First-principles data

high-temperature tetragonal niobium oxyphosphate, under biaxial strain of -3% in the (001) plane, other dimensions fixed
functional: PET-OMat-S (machine-learned potential)
lowest optical phonon at the zone centre (negative if imaginary): -130.7 cm⁻¹

tetragonal Ba2VTaO6 (No. 123)
functional: DFT-LDA
magnetic moment: 0.1 μB per atom

hexagonal cupric oxide (No. 194), at a pressure of 3 GPa
functional: PBE+D3(BJ)
lattice constant a: 3.199 Å
lattice constant c: 16.00 Å
density: 5.592 g/cm³
mean distance to the nearest neighbour: 1.847 Å
shortest distance from Cu to its first shell of neighbours: 1.847 Å
longest distance from Cu to its first shell of neighbours: 1.848 Å
measured: CuO (monoclinic, C2/c) at ambient pressure: density = 6.4 g/cm³ (298 K)

L12 PtFe3 (Pm-3m)
functional: r2SCAN meta-GGA
density of states within about 0.2 eV of the Fermi level: 0.945 states/eV per atom
mean Fermi velocity: 3.310 10⁵ m/s
spin polarisation near the Fermi level: -72.44 %
largest spin moment on one atom: 2.977 μB
measured: ordered moment = 2.7 μB (for Fe)

3R-tungsten disulfide (No. 160), [0001] axis strained uniaxially by +2%
functional: HSE06@PBE
calculated band gap: 1.5 eV
measured: unstrained WS2 (3R, R3m): optical gap = 2.07 eV

tetragonal Ag6InSn (No. 123), (100) in-plane biaxial strain of +1%
functional: DFT (PBE)
energy relative to the unstrained cell: 0.447 meV/atom
mean in-plane stress, positive in tension: 0.341 GPa

molybdenum diselenide, free-standing 2D crystal, both in-plane lattice constants changed by +0.75%
functional: DFT-LDA
calculated smallest direct gap: 1.361 eV

PdCo5 (P-6m2), -2.4% biaxial strain in the (11-20) plane
functional: DFT (PBE)
magnetic moment: 1.4 μB per atom

trigonal InGaAlP3 (No. 156), (0001) in-plane biaxial strain of -2%
functional: DFT (PBEsol)
remark: doubtful
mean electronic relative permittivity: 9.887
long-wavelength refractive index (mean over directions): 3.144

B2 WMo (No. 221), (001) in-plane biaxial strain of +0.75%
functional: PET-MAD-S 1.6 (machine-learned potential)
energy relative to the unstrained cell: 1.952 meV/atom
mean in-plane stress, positive in tension: 2.661 GPa

27R-silicon carbide (No. 160), [11-20] axis strained uniaxially by -0.8%
functional: DFT (PBEsol)
calculated band gap: 1.8 eV
measured: unstrained SiC (3C): band gap = 2.3 eV (indirect; same value listed for 0 K and room temperature)

rhombohedral SbInSe2Te (No. 160)
functional: PET-OMAD-S+D3(BJ) (machine-learned potential)
shear modulus (Hill average): 16.89 GPa
Young's modulus (Hill average): 45.55 GPa
elastic constant C11: 78.95 GPa
elastic constant C12: 38.39 GPa
elastic constant C13: 40.96 GPa
elastic constant C33: 58.17 GPa

Ni2ZnGe (Fm-3m)
functional: r2SCAN meta-GGA
volume: 12 Å³ per atom

WMoS4, free-standing 2D crystal, uniaxial Δa/a0 = -1.5%, with a the shortest lattice vector
functional: DFT (PBE)
hole mass (harmonic mean over directions): 0.495 m_e
energy relative to the unstrained cell: 2.950 meV/atom
uniaxial stress, positive in tension: -2.093 N/m

hexagonal WReS2Se2 (No. 187)
functional: r2SCAN+rVV10
volume: 19 Å³ per atom

monoclinic ZrPtS4 (No. 10), [010] axis strained uniaxially by +1.2%
functional: PBE+D3(BJ)
volume: 20 Å³ per atom